{"compound": "strontium carbide-I", "lab value": "volume 19.09 Å³/atom (diffraction)", "method": "LDA", "atomic volume [Å³ per atom]": 17.8}
{"compound": "HgSnCO", "space_group": "R3m", "method": "r²SCAN", "atomic volume [Å³ per atom]": 16.7}
{"compound": "tetragonal Re2B", "space_group": "I4/mcm", "method": "SevenNet-l3i5 (machine-learned potential)", "atomic volume [Å³ per atom]": 11.6}
{"compound": "orthorhombic Co2CaSrO5", "space_group": "Pmmm", "method": "GGA-PBEsol", "atomic volume [Å³ per atom]": 11.5}
{"compound": "Ti2VCN2", "space_group": "C2/m", "method": "GFN1-xTB (tight binding)", "atomic volume [Å³ per atom]": 8.7}
{"compound": "hexagonal HgLiC12", "space_group": "P6/mmm", "method": "r²SCAN", "remark": "doubtful: it relaxed to a cell whose proportions differ from the given one's by over 8%", "atomic volume [Å³ per atom]": 12.0}
{"compound": "hexagonal MoSSe", "space_group": "P-6m2", "method": "PBE+D3(BJ)", "atomic volume [Å³ per atom]": 18.4}
{"compound": "rhombohedral LiHfTeSe", "space_group": "R3m", "system": "pressure: 8 GPa", "method": "GGA-PBE", "atomic volume [Å³ per atom]": 19.9}
{"compound": "Mg2GeSiN4", "space_group": "P21", "system": "-0.5% biaxial strain in the (010) plane", "method": "PET-OMAD-S (machine-learned potential)", "atomic volume [Å³ per atom]": 11.1}
{"compound": "cinnabar-type mercury selenide", "system": "biaxial ε_∥ = +4.5%, (10-10) plane", "lab value": "unstrained HgSe (F-43m): volume 27.98 Å³/atom (diffraction)", "method": "GGA-PBEsol", "atomic volume [Å³ per atom]": 26.6}
{"compound": "trigonal Ge2BiGaTe5", "space_group": "P3m1", "method": "rev-vdW-DF2", "atomic volume [Å³ per atom]": 29.0}
{"compound": "hexagonal ZrCo6SiGe5", "space_group": "P6mm", "system": "biaxial ε_∥ = -1.5%, (0001) plane", "method": "MACE-MPA-0 (machine-learned potential)", "atomic volume [Å³ per atom]": 12.9}